Calculated properties

Crystal  Space group  Case  measured  Theory  Remark  Result
BiZn2VO6  Pnma  -  -  r2SCAN  without LO-TO splitting  highest zone-center phonon frequency 950 cm⁻¹
olivine-type SnMg₂Se₄  -  -  -  HSE06  -  net magnetic moment 0.00 μB per atom
Cr₃C₂ (trichromium dicarbide)  Pnma  -  -  Meep, on r2SCAN  -  wire-grid extinction ratio at 193 nm 24.2 dB; wire-grid transmittance at 193 nm 34 %
Ga₂SbSe₄  P4/nnc  -  -  r2SCAN+rVV10  -  lattice thermal conductivity in its best direction at 300 K by the Boltzmann equation in r2SCAN 3.87 W/(m K)
GaInAg₂O₄  P3̄m1  -  -  r2SCANh  -  formation energy -1.29 eV per atom
In₃Tm₁₀Sb₃  P6̄2m  -  -  r2SCAN+rVV10  4f moments left out; the magnetic order is undecided  net magnetic moment 0.06 μB per atom
WSeS (tungsten sulfide selenide)  P3̄m1  -  -  AMSET without the carriers' screening of phonons (r2SCAN's bands fitted to HSE06's, with spin-orbit coupling)  -  Seebeck coefficient with 10¹⁹ electrons per cm³ at 900 K by AMSET -554 μV/K; rate at which polar phonons scatter electrons in the pure crystal at 900 K 4.6 per ps; share of polar phonons in the pure crystal's scattering of electrons at 900 K 35 %
Mn₃TaHf₂  P6₃/mmc  -  -  r2SCAN  -  volume 16.7 Å³ per atom
2H-carborundum  -  -  -  r2SCAN  -  largest acousto-optic figure of merit for longitudinal sound 1.17 10⁻¹⁵ s³/kg; largest Brillouin figure n⁷p²/ρv 30.7 10⁻⁹ m² s/kg; change of the mean refractive index with pressure -2.20 10⁻³ per GPa; largest stress-optic coefficient 2.77 per TPa
Cu2MgSnTe4  I-4  -  -  r2SCAN+rVV10  -  bulk modulus 50 GPa
LiZr3Te6  P-31m  -  -  r2SCAN+rVV10  -  shear modulus 24 GPa; Young's modulus 59 GPa
brownmillerite C2A  -  -  -  r2SCAN  -  lattice thermal conductivity along a at 300 K by the Boltzmann equation in r2SCAN 4.62 W/(m K); lattice thermal conductivity along b at 300 K by the Boltzmann equation in r2SCAN 5.38 W/(m K); lattice thermal conductivity along c at 300 K by the Boltzmann equation in r2SCAN 6.20 W/(m K); free path beyond which half of the heat is carried at 300 K by the Boltzmann equation in r2SCAN 32.1 nm; mean lattice thermal conductivity with one isotope of each element at 300 K by the Boltzmann equation in r2SCAN 5.41 W/(m K); share of the heat-carrying phonons' scattering that is by four-phonon collisions at 300 K by the Boltzmann equation in r2SCAN 11.1 %
alpha-SnSe  Pnma  -  thermal conductivity = 0.65 W/(m K) (polycrystal, 300 K, total), thermal conductivity = 1.7 W/(m K) (along c, 300 K, PPMS thermal transport option and laser flash)  r2SCAN+rVV10  -  lattice thermal conductivity along a at 300 K by the Boltzmann equation in r2SCAN 0.93 W/(m K); lattice thermal conductivity along c at 300 K by the Boltzmann equation in r2SCAN 1.43 W/(m K); free path beyond which half of the heat is carried at 300 K by the Boltzmann equation in r2SCAN 13.1 nm; share of the heat-carrying phonons' scattering that is by four-phonon collisions at 300 K by the Boltzmann equation in r2SCAN 16.0 %; lattice thermal conductivity in r2SCAN with dispersion forces at 300 K in the best direction 2.9 W/(m K)
Ti2GaSi3  Amm2  -  -  r2SCAN  -  density 4.75 g/cm³; energy above competing phases 10 meV/atom; cohesive energy 4.90 eV/atom; states at Fermi level 0.32 per eV per atom
Mn₃Ni₂O₈  C2/m  -  -  r2SCAN+U  -  share of the positive part of the expansion at 300 K that modes with a negative Grüneisen parameter cancel, by r2SCAN+U 1 %; mean linear thermal expansion at 300 K in the full quasi-harmonic approximation by r2SCAN+U 6.6 10⁻⁶/K
ZnLa₃Si₃  Cmcm  -  -  r2SCAN  -  bulk modulus 64 GPa
ZnHg₂Te₃  Imm2  -  -  r2SCAN+rVV10  -  formation energy -0.28 eV per atom
Bi2SeS2  R-3m  -  -  r2SCAN  -  calculated Kane energy of the transition across the least direct gap 0.16 eV
CuAu-ordered copper indium disulfide  -  temperature: 300  CuInS2 (chalcopyrite, I-42d): thermal conductivity = 0.037 W/(cm K)  r2SCAN  -  lattice thermal conductivity along c at 300 K by the Boltzmann equation in r2SCAN 8.62 W/(m K)
orthorhombic zinc tin nitride  Pna2₁  -  -  Boltzmann equation in the hybrid HSE06  -  share of the lattice thermal conductivity that is tunnelling between modes at 300 K by the Boltzmann equation in HSE06 0.55 %; ratio of the best direction's lattice thermal conductivity to the worst's at 300 K by the Boltzmann equation in HSE06 1.08; lattice thermal conductivity in its worst direction at 300 K by the Boltzmann equation in HSE06 44.07 W/(m K); mean width of the phonons, as a share of their frequency, at 300 K by the Boltzmann equation in HSE06 0.43 %; mean lattice thermal conductivity in HSE06 at 300 K 45.8 W/(m K)
CaCu5-type lanthanum pentanickel  P6/mmm  -  -  r2SCAN  -  mean ε2 of the transitions between bands from 800 to 2500 nm 43.5; mean absorption of a small sphere in water from 700 to 1350 nm 4.0 μm² per μm³; mean absorption of a small sphere in water from 400 to 700 nm 15.7 μm² per μm³
IrCu2Al7  P4/mnc  -  -  r2SCAN  -  width of the hyperbolic range of photon energy 0.00 eV; chroma C* 1; lightness L* 82; redness a* -1; yellowness b* -1; least plasma energy over polarisations 2.54 eV
Rb₂Te₂  P6̄2m  -  -  r2SCAN+D3  -  bulk modulus 14 GPa
Nb8Fe  R-3  -  -  r2SCAN+rVV10  -  formation energy 0.05 eV per atom